First-principles data

compound; symmetry; case; functional; volume [A^3/atom]; measured
hexagonal O3W; No. 191; +2% equibiaxial strain in (11-20); PBEsol; 15.6; unstrained O3W (P6/mmm): volume = 14.99 Å³/atom (diffraction)
CuPd5; No. 123; -; PBEsol; 14.0; -
ordered Zr0.75Ti0.25PtPd2; No. 139; -; EAM (force field); 16.8; -
4H-Ag; No. 194; -1% uniaxial deformation along [0001]; SCC-DFTB (tight binding); 19.2; unstrained Ag (P63/mmc): volume = 18.04 Å³/atom (diffraction)